Ba2In2O5 (space group Ima2) by MACE-MPA-0+D3(BJ) (machine-learned potential) => enthalpy of formation -2.27 eV atom⁻¹
Sc5In2N7 (space group I4/mmm), -1% biaxial strain parallel to (110) by r²SCAN (remark: doubtful) => direction-averaged hole mass mh (harmonic mean) 0.401 m0
TaLi2 (space group Cmmm) by PBEsol => enthalpy of formation 0.45 eV atom⁻¹
ordered BaZr0.5Ti0.5O3 (space group P4/mmm), +0.8% [110] uniaxial strain by rigid-ion Morse (force field) => strain energy per atom 0.671 meV/atom, applied uniaxial stress (σ > 0 for tension) 1.938 GPa
Fe2SiO5 (space group Cmc2_1) by PBE+U => highest spin moment of any atom 4.240 μB
Ti2Mo2CN3 (space group Imm2), [001], [100] shear strain component = +6.75% by PBE => average DOS within approximately ±0.2 eV of the Fermi level 0.382 states/eV per atom, strain energy per atom 24.66 meV/atom, τ 11.65 GPa
LaPd2In (space group P6_3/mmc), at 8 GPa by r²SCAN => volumetric strain -7.198 %
MgRh2Sn (space group Fm-3m) by PBE => enthalpy of formation -0.62 eV atom⁻¹
GaAl5N6 (space group P3m1) by SevenNet-l3i5 (machine-learned potential) => volume 10.8 Å³ per atom
ordered In0.5Ga0.5Te (space group R3m) by PBE+D3(BJ) => enthalpy of formation -0.27 eV atom⁻¹
RuIrNiSi6 (space group I4mm) by SevenNet-0 (machine-learned potential) => arithmetic mean of the Voigt and Reuss shear moduli 12.18 GPa, Young's modulus (Voigt–Reuss–Hill average) 35.50 GPa, second-order elastic constant C11 141.0 GPa, second-order elastic constant C12 132.2 GPa, second-order elastic constant C13 159.3 GPa, second-order elastic constant C33 218.8 GPa
Sn3Sb4 (space group P63/m) by r²SCAN => crystallographic density Dx 5.004 g/cm³, average nearest-neighbor distance ⟨dNN⟩ 2.870 Å, unit cell dimension a 11.78 Å, c lattice constant 4.656 Å, mean bond length between the Sb site and its 3 nearest neighbours 2.883 Å
Ga3NP2 (space group P3m1) by PBE0 (remark: doubtful: the run may have ended in a false, metastable or unconverged electronic or spin state) => calculated bandgap 0.61 eV
Si4CSn3 (space group Pm), +3% uniaxial strain along [010], other dimensions held by r²SCAN => average DOS within approximately ±0.2 eV of the Fermi level 0.145 states/eV per atom, strain energy per atom 7.581 meV/atom, applied uniaxial stress (σ > 0 for tension) 3.411 GPa
ordered Mg0.5Zn0.5O (space group R-3m), +1.5% [0001] uniaxial strain by PBE0@PBE => calculated lowest direct bandgap 5.125 eV; vs lab value: Mg0.5Zn0.5O (alloy, P63mc): band gap = 4.5 eV (film)
ordered Ba0.5Ca0.5Hf0.5Zr0.5O3 (space group I-4) by LDA (remark: doubtful: it includes the strain energy of another functional's geometry) => enthalpy of formation -3.72 eV atom⁻¹
ZrN (space group P63/mmc), -4.5% biaxial strain in the (0001) plane, other dimensions held by WC => lowest optical-branch frequency at the BZ center (negative for an imaginary mode) 210.1 cm^-1
Ba2TiSnO6 (space group Pmm2), +0.8% [001] uniaxial strain by r²SCAN (remark: doubtful) => direction-averaged hole mass mh (harmonic mean) 1.169 m0
titanium monosilicide (space group Cmmm) by rSCAN => average DOS within approximately ±0.2 eV of the Fermi level 0.504 states/eV per atom
ordered Si0.5Ge0.5 (space group I-4m2) by PET-OMAD-S (machine-learned potential) => volume 16.6 Å³ per atom
dicesium selenide (space group P6_3/mmc) by B3LYP => calculated lowest direct bandgap 3.527 eV
Mn2CoNb2O8 (space group C2/c) by PBE+U => net spin moment 0.00 μB/atom
lithium bismuthate (space group R-3) by PBEsol => lowest optical-branch frequency at the BZ center (negative for an imaginary mode) 87.81 cm^-1, mean electronic dielectric constant ε∞ 5.014, long-wavelength index of refraction (isotropic average) 2.239
ScFeCl6, sheet, +2% biaxial strain in its plane by PBEsol => average nearest-neighbor distance ⟨dNN⟩ 2.396 Å, geometric thickness (center to center of the outermost atoms) 2.761 Å, shortest Fe–X distance (X in the first shell) 2.384 Å, longest Fe bond length in the first coordination shell 2.384 Å
Cs3BiSbBr9 (space group P3m1) by AM05 => calculated lowest direct bandgap 2.112 eV
Mo3Ni (space group Pm-3m) by SCAN => average DOS within approximately ±0.2 eV of the Fermi level 0.768 states/eV per atom, Fermi-surface average of vF 5.452 10⁵ m/s
potassium iodide, nanosheet by PBE => ionization potential (IP) 5.78 eV
CoPt2NiSi2 (space group R3m) by rev-vdW-DF2 => volume 13.9 Å³ per atom
theta-aluminum(III) oxide, +1% biaxial strain parallel to (001) by PW91 => calculated bandgap 4.25 eV; vs lab value: unstrained Al2O3 (θ, C2/m): band gap = 7.4 eV
wurtzite boron monophosphide by PBE (remark: without LO-TO splitting) => highest optical phonon frequency at Γ 797 cm^-1; vs lab value: BP (zinc blende, F-43m): highest zone-centre phonon = 794 cm⁻¹ (300 K, Raman scattering)
BiPCr2O6 (space group R3) by PET-OMat-S (machine-learned potential) (remark: not the ground state) => arithmetic mean of the Voigt and Reuss shear moduli 31.42 GPa, Young's modulus (Voigt–Reuss–Hill average) 85.00 GPa, second-order elastic constant C11 195.5 GPa, second-order elastic constant C12 88.47 GPa, second-order elastic constant C13 42.29 GPa, second-order elastic constant C33 148.5 GPa
HfNb4C5 (space group R-3m) by MACE-MPA-0 (machine-learned potential) (remark: without LO-TO splitting) => highest optical phonon frequency at Γ 664 cm^-1